crystal, space group, case, measured, theory, remark, result
Na2MoO2Se2, "C2/c, No. 15", -, -, SevenNet-l3i5 (machine-learned potential), doubtful: it relaxed to a cell whose proportions differ from the given one's by over 8%, bulk modulus 21 GPa
Mn3Pt, "Pm-3m, No. 221", -, -, PBEsol+DMFT, -, largest screened d-shell local moment in the paramagnetic phase 1.376 μB; maximum instantaneous local moment of a d shell 2.453 μB; quasiparticle mass enhancement 1/Z 3.000
LaLuY2O6, "Pm, No. 6", -1% uniaxial deformation along [100], -, DFT (PBEsol), -, mean atomic volume 13.7 Å3/atom
AuSb, "Cmcm, No. 63", -, -, PET-OMAD-S (machine-learned potential), doubtful: it relaxed to a cell whose proportions differ from the given one's by over 8%, mean atomic volume 22.8 Å3/atom
TiFe4Au, "F-43m, No. 216", -, -, TM, doubtful, DOS within ~0.4 eV of E_F 0.876 states/eV per atom; spin polarization near the Fermi level -39.25 %; highest spin magnetic moment among all atomic sites 2.266 μB
Heusler HfCo2Ga, -, -, a = 6.032 Å (L2_1), r2SCAN meta-GGA, -, lattice parameter a 5.987 Å; crystallographic density D_x 11.33 g/cm3; mean nearest-neighbour distance 2.593 Å; shortest center-to-vertex distance in the Co coordination polyhedron 2.593 Å; d_max from Co to its first coordination shell 2.593 Å
Ga3AlBSb5, "R3m, No. 160", -, -, HSE06 hybrid DFT, doubtful: it includes the strain energy of another functional's geometry, E_form -0.03 eV per atom
Ba2Br5, "Ibam, No. 72", "(001) biaxial strain, ε = -0.75%", -, r2SCAN meta-GGA, -, mean atomic volume 32.8 Å3/atom
Mg4InGaSb2N8, "Pm, No. 6", -, -, r2SCAN meta-GGA, -, min. optical phonon freq. at Γ (imag. as negative) 97.38 cm^-1; average high-frequency dielectric constant 5.318; n_∞ (orientational average) 2.306
Hf2TiSe3S3, "P1, No. 1", under an applied pressure of 4.5 GPa, -, HSE06+D3(BJ), -, theoretical minimum direct band gap 1.171 eV
Ni2AgIn3, Cmmm, -, -, DFT (PBEsol), -, bulk resistivity at room temperature 10.3 μΩ cm
BaSbO3, "R-3, No. 148", "ε_biax = -2.25% in the (11-20) plane, all other strains zero", -, HSE06 hybrid DFT, -, min. optical phonon freq. at Γ (imag. as negative) 46.96 cm^-1
antifluorite Li2O, -, +3% uniaxial deformation along [001], "unstrained Li2O (Fm-3m): electronic permittivity 2.68 (infrared reflectivity), refractive index 1.644 (at 589.3 nm, 293 K)", DFT (PBEsol), -, min. optical phonon freq. at Γ (imag. as negative) 421.4 cm^-1; average high-frequency dielectric constant 2.954; n_∞ (orientational average) 1.719; n_e − n_o -0.004
RhPt3, "Pmmm, No. 47", -, -, r2SCAN meta-GGA, -, bulk resistivity at room temperature 12.8 μΩ cm
LaNiRuGe2, "I-4m2, No. 119", -, -, MACE-MPA-0 (machine-learned potential), without LO-TO splitting, highest phonon wavenumber at q = 0 (without LO–TO splitting) 225 cm^-1
LiAg3TiSe3S, "R3m, No. 160", -, -, HSE06 hybrid DFT, -, theoretical energy band gap 2.16 eV
Ca4S3Se, "Pm-3m, No. 221", -, -, SCAN+rVV10, -, E_form -2.45 eV per atom
La2PdIrMg4, "Amm2, No. 38", lattice parameters set to La2PdIrIn4 values, -, BEEF-vdW, -, DOS within ~0.2 eV of E_F 0.700 states/eV per atom
scheelite-type BaWO4, -, "(001) biaxial strain, ε = -3%", -, PET-MAD-S 1.6 (machine-learned potential), -, strain energy 10.78 meV/atom; ⟨σ_∥⟩ (tension positive) -3.520 GPa
Sr2AgAuO4, "C2/m, No. 12", "(100) biaxial strain, ε = +0.5%", -, HSE06 hybrid DFT, -, d_max from Sr to its first coordination shell 2.604 Å; out-of-plane strain ε_⊥ for the (100) orientation -0.395 %
Sc2LuAlO6, R-3, -, -, PET-OMat-S (machine-learned potential), -, mean atomic volume 11.7 Å3/atom
AgCoP, "P4/nmm, No. 129", -, -, DFT (PBEsol), without LO-TO splitting, highest phonon wavenumber at q = 0 (without LO–TO splitting) 367 cm^-1
Be2Zn3Se3TeS, "Cm, No. 8", -, -, DFT (PBEsol), -, harmonic mean of the directional hole effective masses 0.312 mₑ; polycrystalline shear modulus in the Voigt-Reuss-Hill approximation 36.15 GPa; Hill-averaged Young's modulus 92.30 GPa; Poisson's ratio (Hill) 0.276; v_L (polycrystal) 4.850 km/s
NaCdTeI, "R3m, No. 160", -, -, WC, -, theoretical energy band gap 1.06 eV